DFT results

Q: What does optB88-vdW give for La2CoGa8 (space group P4/mmm) (+1% uniaxial strain along [100])?
A: The computed bandgap is 0.00 eV.

Q: What does HSE06@PBE give for GeC (space group #156) (under 10 GPa pressure)?
A: The computed bandgap is 2.70 eV.

Task: estimate the r²SCAN+D3(BJ) result for SnO2 (space group #225) (keeping the PbO2 lattice).
Answer: computed bandgap 0.00 eV
Measurements on unstrained SnO2 (P42/mnm) find a band gap of 3.6 eV (300 K, optical).

Q: What does HSE12s give for Nd2AlNO3 (space group #107)?
A: The computed bandgap is 2.16 eV.

Task: estimate the DFT (PBEsol) result for Hf2Ni3CuGa2 (space group #156) (+1.5% [0001] uniaxial strain).
Answer: computed bandgap 0.00 eV

Q: What does mBEEF give for ScHf2VC4 (space group #10) ((010)-plane biaxial strain: -4.5%, cell clamped out of plane)?
A: The computed bandgap is 0.00 eV.

Task: estimate the OFR2 result for Ba2SrScO6 (space group #225).
Answer: computed bandgap 0.00 eV

Task: estimate the AM05 result for UAsTe (space group #129) (under biaxial strain of +3% in the (001) plane).
Answer: computed bandgap 0.00 eV
Experimentally, unstrained UAsTe (UGeTe type, I4/mmm) has a band gap of 0 eV (metallic, no gap).

Task: estimate the SCAN result for IrRhPt4Al8 (space group #10).
Answer: computed bandgap 0.00 eV

Q: What does DFT (r2SCAN) give for Ta2Nb3Ag (space group #65)?
A: The computed bandgap is 0.00 eV.

Task: estimate the HSE12 result for NaCd2GaO4 (space group I-42m).
Answer: computed bandgap 2.95 eV

Q: What does HSE06+D3(BJ) give for P4S9 (space group P21/c) (+1% uniaxial strain along [100])?
A: The computed bandgap is 3.48 eV.